Simulation summary

Formula, Symmetry, System, Theory, Remark, Result, experimental value
NaH2I, P21/m, -, r2SCAN+D3(BJ), -, computed minimum vertical band gap 5.320 eV, -
In2ZrCl6, No. 148, lattice parameters set to In2ZrBr6 values, DFT-HSE06, -, computed minimum vertical band gap 3.833 eV, -
Sr3CdPtO6, No. 15, lattice parameters set to Sr3CuPtO6 values, DFT-HSE06, -, computed minimum vertical band gap 4.218 eV, -
BaSrCd4O6, No. 12, lattice parameters set to BaSrCa4O6 values, GW (G₀W₀@HSE06), -, computed minimum vertical band gap 2.211 eV, -
Bi2OS2, No. 129, -, vdW-DF-C09, -, computed minimum vertical band gap 0.860 eV, "optical gap = 0.99 eV (from a Tauc plot that assumes a direct transition, at an unstated temperature, by diffuse reflectance, on a powder)"
SrHOI, P63mc, -, mBEEF, -, computed minimum vertical band gap 4.617 eV, -
Pb2CdSSe2, No. 107, +0.8% (001) biaxial strain, rMS-RPBEl, doubtful: the gap is so narrow that the bands may be crossed or inverted, computed minimum vertical band gap 1.046 eV, -
Sr2Ca4SeTe5, No. 12, uniaxial [010] strain of +2%, DFT-HSE06, -, computed minimum vertical band gap 2.941 eV; hole effective mass (harmonic mean over directions) 0.361 m_0; energy difference ΔE with respect to the unstrained lattice 2.162 meV/atom; uniaxial stress σ (positive in tension) 1.079 GPa, -
α-PbO2-type stannic oxide, -, -, optB88-vdW, -, computed minimum vertical band gap 1.126 eV, "SnO2 (Pbcn): band gap = 3.74 eV (film, optical transmission)"
Na4Ga4As3P, P1, -, DFT-HSE06, -, computed minimum vertical band gap 1.101 eV, -
Pb3WO6, No. 225, at 3 GPa, DFT-r2SCAN, -, computed minimum vertical band gap 0.600 eV, -
SnW2O8, No. 164, -, DFT (LDA), -, computed minimum vertical band gap 4.009 eV, -
VS2H, No. 160, uniaxial [1-100] strain of +3%, GW (G₀W₀@HSE06), -, computed minimum vertical band gap 2.830 eV, -
In2Al3AsP4, No. 160, "ε_biax = +1.6% in the (0001) plane, all other strains zero", DFT-r2SCAN, -, computed minimum vertical band gap 1.526 eV, -
Cd2TaN3, No. 12, "under uniaxial strain of +2.4% in the [100] direction, other dimensions fixed", M05, -, computed minimum vertical band gap 2.900 eV, -
C5H3I2N, Fmm2, at 1 GPa, PBEsol+D3(BJ), -, computed minimum vertical band gap 3.044 eV, -
CTe2 (carbon ditelluride), No. 60, -0.8% (001) biaxial strain, GW (G₀W₀@r2SCAN), -, computed minimum vertical band gap 2.271 eV, -
C14H8S6, No. 14, at 3 GPa, vdW-DF-cx, -, computed minimum vertical band gap 1.112 eV, -
Ga2Al4N3P3, No. 8, -, DFT-HSE06, -, computed minimum vertical band gap 1.248 eV, -
Ga4B3N7, R3m, -, r2SCAN+SOC, -, computed minimum vertical band gap 3.133 eV, -
AlAsO4 (aluminium arsenate), No. 20, "ε_biax = -3% in the (001) plane, all other strains zero", DFT-r2SCAN, -, computed minimum vertical band gap 4.874 eV, -
Ga2In4AsSb5, No. 25, -, DFT-HSE06, -, computed minimum vertical band gap 0.192 eV, -
Rb2TeO2F4, I4/m, -2.25% uniaxial strain along [100], DD-r2SCANH, -, computed minimum vertical band gap 8.720 eV; median ħω of optical transitions 19.05 eV, -
CaTiP2O8, No. 12, +2.4% (100) biaxial strain, CAM-B3LYP, -, computed minimum vertical band gap 7.238 eV; median ħω of optical transitions 15.43 eV, -